Formula & Symmetry & Case & lab value & Method & Remark & Result \\
\hline
TiCu$_4$S$_4$ & I-42m & (001) surface, 20.9-Å-thick slab & - & WC & - & EA 4.8 eV \\
MnP-type nickel monosilicide & - & (001) surface, 8.3-Å-thick slab & NiSi (Pnma): work function = 4.84 eV (approximate value) & PBEsol & - & WF 4.5 eV \\
AlIn$_2$P$_2$As & P3m1 & Mg-on-Al substitution, sublattice concentration 1/4 & - & PBE & - & unit cell dimension a 4.150 Å; c lattice constant 10.29 Å; average distance from the impurity site to the 4 nearest atoms 2.558 Å; per-atom volume change ΔV/V$_0$ 1.029 % \\
SnZrS$_2$Se$_2$ & P2/m & - & - & LDA & - & enthalpy of formation -0.9 eV per atom \\
CoLiF$_4$ & P2$_1$/c & - & ordered moment = 3.62 μB (for Co, 2 K, neutron powder diffraction) & PBE0 & not the ground state & computed largest spacing between adjacent energy levels near the Fermi level 4.745 eV; computed ε(lowest unoccupied) − ε(highest occupied) 4.745 eV; largest atomic spin magnetic moment 3.172 μ_B \\
NiTi$_3$Si$_4$ & Pmc2$_1$ & - & - & PET-OMat-S (machine-learned potential) & - & G$_{Hill}$ 66.64 GPa; Young's modulus (Voigt–Reuss–Hill average) 173.2 GPa; Voigt-Reuss-Hill Poisson ratio ν$_{VRH}$ 0.299 \\
C$_4$Si & R-3m & (10-11) surface, 9.5-Å-thick slab & - & LDA & - & WF 5.3 eV \\
baddeleyite-type hafnium oxide & - & (010) surface, 10.4-Å-thick slab & - & r²SCAN & - & E$_{surf}$ 2.8 J/m² \\
Ru5Rh2 & C2/m & - & - & r²SCAN & - & density of states within about 0.2 eV of the Fermi energy 1.018 states/eV per atom \\
In$_2$CuLiTe$_4$ & I-4 & neutral vacancy on the Li sublattice, 32-atom supercell at +2% (001) epitaxial strain & - & PBEsol & - & average nearest-neighbor outward relaxation at the defect site -0.197 Å; greatest distance moved by any host atom 0.200 Å \\
pyrochlore Mn$_2$Y$_2$O$_7$ & - & neutral vacancy on the O sublattice (next to 4 Y), 44 atoms per supercell, pure elements as reference & - & PBEsol & - & formation energy E$_f$ 6.3 eV \\
lanthanum diantimonide & Cmce & - & - & r²SCAN & doubtful & density of states within about 0.4 eV of the Fermi energy 0.391 states/eV per atom \\